We ran PBEsol+D3(BJ) on rhombohedral Al2Ga2BAs5 [R3m] (biaxial ε∥ = +0.5%, (10-10) plane) (remark: doubtful: the gap is so narrow that the bands may be crossed or inverted) and found that its calculated smallest direct gap is 0.145 eV.
We ran DFT (PBEsol) on rhombohedral intermetallic Mn5Al2 [R-3m] (remark: doubtful) and found that its bulk modulus is 197 GPa.
When RuSn2 [I4/mcm] is calculated with PET-OMat-S (machine-learned potential), the volume is 20.1 Å³/atom. Experimentally, it has a volume of 19.37 Å³/atom (diffraction).
We ran DFT-LDA on HfPdGe [F-43m] and found that its bulk modulus is 161 GPa.
When trigonal calcium magnesium telluride Ca2MgTe3 [P-3m1] is calculated with HSE06 hybrid DFT, the calculated band gap is 2.45 eV.
We ran sX-LDA on 1T-palladium diselenide and found that its calculated band gap is 0.00 eV. Experiment gives PdSe2 (layered pentagonal, Pbca) a band gap of 0.49 eV (300 K, photoconductor spectral response).
We ran r²SCAN+rVV10 on Mg3GaO [Pm-3m] and found that its calculated band gap is 0.00 eV.
When rhombohedral strontium tin sulfide SrSnS2 [R-3m] is calculated with PET-OMat-S (machine-learned potential), the volume is 26.9 Å³/atom.
We ran DFT (PBEsol) on rock-salt tin monophosphide and found that its volume is 21.0 Å³/atom.
When tetragonal uranium nitride bromide (UNBr) [P4/nmm] is calculated with r2SCAN meta-GGA, the volume is 21.9 Å³/atom. In experiments on it, the volume is 20.61 Å³/atom (diffraction).
When Rh2PtInB [P4/mmm] is calculated with DFT (PBEsol), the formation energy is -0.39 eV/atom.
We ran r2SCAN meta-GGA on tetragonal B5N4As [I-4m2] and found that its density is 4.260 g/cm³, its mean distance to the nearest neighbour is 1.647 Å, its lattice constant a is 2.727 Å, its lattice constant c is 19.40 Å and its mean distance from the As site to its 4 nearest neighbours is 1.933 Å.
We ran r2SCAN meta-GGA on Mg3Au2In [P4/mmm] and found that its volume is 19.2 Å³/atom.
We ran DFT (PBEsol) on tetragonal intermetallic MoCuNi2 [I-4m2] and found that its elastic constant C13 is 210.6 GPa, its elastic constant C33 is 287.5 GPa, its elastic constant C44 is 122.8 GPa, its Drude plasma energy (mean over directions) is 3.620 eV, its Drude plasma energy (in the basal plane) is 4.251 eV and its Drude plasma energy (along c) is 1.785 eV.
We ran HSE06 hybrid DFT on tetragonal intermetallic LaFeGa5 [P4/mmm] (at the lattice parameters of ScFeGa5) and found that its density of states within about 0.2 eV of the Fermi level is 0.299 states/eV per atom.
We ran SCAN on CsKScBiTe4 [P2/m] and found that its formation energy is -1.03 eV/atom.
We ran SevenNet-l3i5 (machine-learned potential) on Ni4AuGa3 [P4/mmm] and found that its formation energy is -0.29 eV/atom.
When Ba3CaS4 [Cmmm] is calculated with DFT (PBEsol) (remark: doubtful), the mean electron effective mass is 0.43 m_e.
We ran AK13 on monoclinic magnesium lead tin telluride MgPbSn2Te4 [P2/m] (biaxial ε∥ = +1.5%, (001) plane) and found that its calculated band gap is 0.43 eV.
We ran mTASK on B1 lead monosulfide ((111)-plane biaxial strain: +2%, cell clamped out of plane) and found that its calculated band gap is 1.49 eV. Experiment gives unstrained PbS (Fm-3m) a band gap of 0.4 eV (bulk).
We ran DFT (PBEsol) on tetragonal intermetallic MnPbAl2 [I4/mmm] and found that its elastic constant C12 is 67.54 GPa, its elastic constant C13 is 34.51 GPa, its elastic constant C33 is 93.97 GPa, its elastic constant C44 is 1.32 GPa, its largest spin moment on one atom is 3.308 μB and its Poisson's ratio (Hill average) is 0.419.
We ran r2SCAN meta-GGA on rhombohedral intermetallic BaPdZn2 [R-3m] (biaxial ε∥ = +3.6%, (0001) plane) and found that its lattice constant a is 4.579 Å, its lattice constant c is 16.75 Å, its density is 6.134 g/cm³, its mean distance to the nearest neighbour is 2.813 Å, its shortest distance from Ba to its first shell of neighbours is 3.218 Å and its longest distance from Ba to its first shell of neighbours is 3.845 Å.
When monoclinic Ga2In2AsP2Sb [P2] (at 2 GPa) is calculated with DFT (PBEsol), the lowest optical phonon at the zone centre (negative if imaginary) is 47.56 cm⁻¹.
When monoclinic BiSbSe2Te [P2_1/m] (at 1 GPa) is calculated with BEEF-vdW, the calculated smallest direct gap is 0.524 eV. Measurements on BiSbSe2Te (alloy, R-3m) at ambient pressure find a band gap of 0.16 eV (300 K, onset of infrared transmittance).
When orthorhombic intermetallic Zr2Zn2Al3In [Fmmm] is calculated with r²SCAN+SOC, the calculated band gap is 0.00 eV.
We ran r²SCAN+SOC on AlB2-type calcium disilicide [P6/mmm] and found that its formation energy is -0.34 eV/atom. In experiments on CaSi2 (R-3m), the formation enthalpy is -151 kJ/mol.
When cubic intermetallic MnIr2Al [Fm-3m] (at the lattice parameters of MnCo2Al) is calculated with r2SCAN meta-GGA, the net magnetic moment is 1.00 μB/atom.
We ran AM05 on monoclinic intermetallic ZnPt5 [C2/m] (remark: doubtful: it includes the strain energy of another functional's geometry) and found that its formation energy is -0.18 eV/atom.
When ZnY2 [P4/mmm] is calculated with DFT (PBEsol) (remark: without LO-TO splitting), the highest zone-center phonon frequency is 149 cm-1.
We ran DFT (PBEsol) on trigonal MgKAsCl6 [P312] and found that its volume is 27.7 Å³/atom.
We ran MS2 on monoclinic Zr2HfGeO8 [P2/m] and found that its calculated band gap is 2.67 eV.
When rhombohedral intermetallic LaNiCuGa [R3m] (uniaxial [1-100] strain of -1.5%) is calculated with HSE03, the volume is 19.1 Å³/atom.